Calculated properties

KBiHg2F8 (space group Pmmm) / HSE06 / calculated band-gap energy: 4.0 eV
Co(BrO4)2·6H2O (space group P-3m1, #164) / r2SCAN+rVV10 / net magnetic moment μ: 0.1 μB per atom
NaTlNiCl6 (space group P-31c) / r2SCAN+U+rVV10 / ab-plane effective electron mass: 1.2 mₑ / effective electron mass in the c direction: 2.1 mₑ
F4 Ni1 Sr1 (space group Cmc2_1, #36) / r2SCAN+U / Pugh's ratio B/G: 2.49 / longitudinal wave velocity: 5.07 km s⁻¹ / S-wave velocity V_S: 2.59 km s⁻¹ / mean sound velocity v_m: 2.90 km s⁻¹ / Debye temp.: 364 K / minimum lattice contribution to the thermal conductivity: 1.0 W m⁻¹ K⁻¹
Ce1 Cu2 Si2 (space group I4/mmm, #139) / r²SCAN / atomic volume: 16 Å^3/atom; vs measured: volume 16.59 Å³/atom (198 K, diffraction)
CsLiCdO2 (space group C2/m) / r²SCAN / bandgap (r2SCAN, SOC not included): 2.03 eV
Fe2 O5 Rb4 (space group C2/c, #15) / r2SCAN + SOC / magnetocrystalline anisotropy constant: 0.061 MJ/m³ / E_MAE: 0.042 meV per magnetic atom
Fe2 Sc6 Si1 (space group Immm, #71) / r²SCAN / Fermi-level DOS projected onto Sc 3d orbitals (per eV per Sc atom): 0.68 / Fermi-level DOS projected onto Fe 3d orbitals (per eV per Fe atom): 0.61 / Fermi-level DOS projected onto Si 3p orbitals (per eV per Si atom): 0.087